Within AM05, Ti3MoRh2 [P-3m1] is found to have a DOS within ~0.4 eV of E_F of 0.557 states/eV per atom.
VMo3B4 [Cmc2_1, #36] (40% unlike-species pairs, Cmc21 ordering) was studied in PBEsol, where its DOS within ~0.4 eV of E_F equals 0.518 states/eV per atom and its relative energy vs. Pm ordering equals 3.212 meV per atom.
InMn4NiSe8 [F-43m] was studied in PBEsol, where its DOS within ~0.4 eV of E_F equals 0.680 states/eV per atom, its spin polarization near the Fermi level equals 2.84 %, its arithmetic mean of the Voigt and Reuss shear moduli equals 21.00 GPa, its aggregate Young's modulus Y (VRH) equals 55.42 GPa, its second-order elastic constant C11 equals 69.56 GPa and its second-order elastic constant C12 equals 41.95 GPa.
ScFeGe [I4/mmm, #139] (AFM stacking of FM (001) layers) was studied in PBEsol, where its DOS within ~0.4 eV of E_F equals 0.631 states/eV per atom, its maximum spin magnetic moment on a single atom equals 0.517 Bohr magnetons and its energy relative to the ferromagnetically initialized state equals 3.14 meV per Fe atom. In the lab, ScFeGe (P-62m) shows an ordered moment of 0.53 μB (for Fe, at 4 K, by neutron diffraction, on a single crystal).
Within OFR2, MnCu4In [F-43m, #216] (parallel (FM) spin order) is found to have a DOS within ~0.4 eV of E_F of 0.344 states/eV per atom, a spin polarization near the Fermi level of 13.18 % and a maximum spin magnetic moment on a single atom of 3.959 Bohr magnetons. In the lab, MnCu4In (P63mc) shows an ordered moment of 4.5 μB (for Mn, at 22 K, by neutron diffraction).
BaCa3Rh6Cu2 [R3m, #160] (-3.6% [0001] uniaxial strain, lateral dimensions fixed) was studied in SOGGA11, where its DOS within ~0.4 eV of E_F equals 0.908 states/eV per atom.
Within PBEsol, Cr3Mo3Si2 [R-3, #148] is found to have a DOS within ~0.4 eV of E_F of 0.614 states/eV per atom.
Sc10Sb3As5Te2 [Amm2, #38] was studied in r2SCAN, where its DOS within ~0.4 eV of E_F equals 0.261 states/eV per atom.
Hf4AlC3 [P6_3/mmc, #194] (biaxially strained by +1% in the (11-20) plane, cell otherwise fixed) was studied in MS-PBEl, where its DOS within ~0.4 eV of E_F equals 0.217 states/eV per atom.
Within mTASK, Ta3ReS6Se2 [Imm2, #44] (under biaxial strain of +3% in the (010) plane) is found to have a DOS within ~0.4 eV of E_F of 0.355 states/eV per atom.
Cu3W13 [Amm2, #38] was studied in TM, where its DOS within ~0.4 eV of E_F equals 0.704 states/eV per atom.
Within PBEsol, Pt3CuNiAl3 [I4mm, #107] is found to have a DOS within ~0.4 eV of E_F of 0.457 states/eV per atom.
TiFeIrZn [F-43m, #216] (↑↑↓↓ spin order) was studied in LDA, where its DOS within ~0.4 eV of E_F equals 1.142 states/eV per atom, its maximum spin magnetic moment on a single atom equals 0.000 Bohr magnetons and its energy relative to the FM-initialized state equals 27.02 meV per Fe atom.
ordered Ga2Te0.75Se0.25 [Amm2, #38] was studied in mBEEF, where its DOS within ~0.4 eV of E_F equals 0.287 states/eV per atom.
ordered Ta0.5Nb0.5Mo6 [R-3, #148] (biaxially strained by +1.5% in the (0001) plane, cell otherwise fixed) was studied in HSE06, where its DOS within ~0.4 eV of E_F equals 0.418 states/eV per atom.
Within SCAN, VZr2NbO8 [Cmm2, #35] is found to have a DOS within ~0.4 eV of E_F of 0.244 states/eV per atom, a spin polarization near the Fermi level of 99.99 % and a maximum spin magnetic moment on a single atom of 1.800 Bohr magnetons.
Within SCAN+rVV10, TiNb3Co8Al4 [Pm-3m, #221] is found to have a DOS within ~0.4 eV of E_F of 0.311 states/eV per atom, a spin polarization near the Fermi level of 89.32 % and a maximum spin magnetic moment on a single atom of 1.095 Bohr magnetons.
TiRuPtZn [I-4m2, #119] (lattice fixed to that of TiCoPtZn) was studied in LDA, where its DOS within ~0.4 eV of E_F equals 0.192 states/eV per atom.
Within PBEsol, BaNb5O8 [P4/m, #83] (under biaxial strain of -0.75% in the (001) plane) is found to have a DOS within ~0.4 eV of E_F of 0.199 states/eV per atom, an E(ε) − E(0) of 1.897 meV per atom and an avg. in-plane stress (+ = tension) of -3.262 GPa.
HgInGa4Se8 [P-42m, #111] (under biaxial strain of -0.5% in the (001) plane) was studied in WC, where its DOS within ~0.4 eV of E_F equals 0.264 states/eV per atom.
Ru4Ag2CuNi5 [Cm, #8] (22% unlike-species pairs, Cm ordering) was studied in r²SCAN+rVV10, where its DOS within ~0.4 eV of E_F equals 0.837 states/eV per atom, its spin polarization near the Fermi level equals -28.26 % and its maximum spin magnetic moment on a single atom equals 1.710 Bohr magnetons.
Within HSE06, BeIn5O8 [F-43m] is found to have a DOS within ~0.4 eV of E_F of 0.092 states/eV per atom.
Ba3Sr2CaPd3Ag3 [C2, #5] (under biaxial strain of -1% in the (100) plane) was studied in PBEsol, where its DOS within ~0.4 eV of E_F equals 0.511 states/eV per atom, its E(ε) − E(0) equals 1.226 meV per atom and its avg. in-plane stress (+ = tension) equals -0.699 GPa.
Zr2CrMnFe2 [Cmcm, #63] was studied in WC (remark: doubtful), where its DOS within ~0.4 eV of E_F equals 1.119 states/eV per atom, its spin polarization near the Fermi level equals -4.17 % and its maximum spin magnetic moment on a single atom equals 1.397 Bohr magnetons.